| Formula | Space group | Case | Functional | Remark | Calculated band gap [eV] | experiment |
|---|---|---|---|---|---|---|
| Ru₂Si | No. 12 | (001) slab, 16.2 Å thick film | hybrid DFT (HSE06) | - | 0.00 | - |
| La₂OSe₂ | No. 36 | (110) slab, 8.0 Å thick film | HISS | - | 3.22 | - |
| CdAgNaSe₂ | No. 156 | (112̄0) slab, 6.5 Å thick film | hybrid DFT (HSE06) | - | 2.03 | - |
| GeSi₅ | No. 13 | (001) slab, slab thickness 4.1 Å, H-passivated | sX-LDA | - | 3.05 | - |
| WMnBaO₆ | No. 149 | (112̄0) slab, 5.1 Å thick film | DFT (r2SCAN) | - | 1.73 | - |
| W₆SeS₃ | No. 38 | - | hybrid DFT (HSE06) | - | 0.00 | - |
| Al₃Ag₂ | No. 166 | (101̄1) slab, 10.2 Å thick film | DFT (r2SCAN) | - | 0.00 | - |
| InRh₄Hf₃ | No. 12 | - | HISS | - | 0.00 | - |
| Pt₃HfS₈ | No. 12 | 2D slab, layer count 1 | HISS | - | 2.42 | - |
| W₃NbS₇Se | No. 8 | 2D slab, layer count 2 | rev-vdW-DF2 | - | 0.00 | - |
| Al₂ZnCu₂ | No. 59 | (100) slab, 6.1 Å thick film | DFT-PBEsol | - | 0.00 | - |
| IrBa₃C₃N₃ | No. 176 | (0001) slab, 11.4 Å thick film | hybrid DFT (HSE06) | - | 0.49 | - |
| tetragonal GeP | No. 107 | (110) slab, 7.5 Å thick film | HISS | - | 0.00 | bulk GeP (C2/m): band gap = 0.9 eV |
| MgHf2C | R-3m | - | DFT (LDA) | - | 0.00 | - |
| antifluorite ReK₂Br₆ | No. 225 | - | DFT (r2SCAN) | not the ground state | 1.66 | - |
| Zn₅Ag₄ | - | (100) surface slab, ≈8-Å-thick layer, film plane {110} in the underlying cubic frame, outermost Ag exchanged for Mg | hybrid DFT (HSE06) | - | 0.00 | - |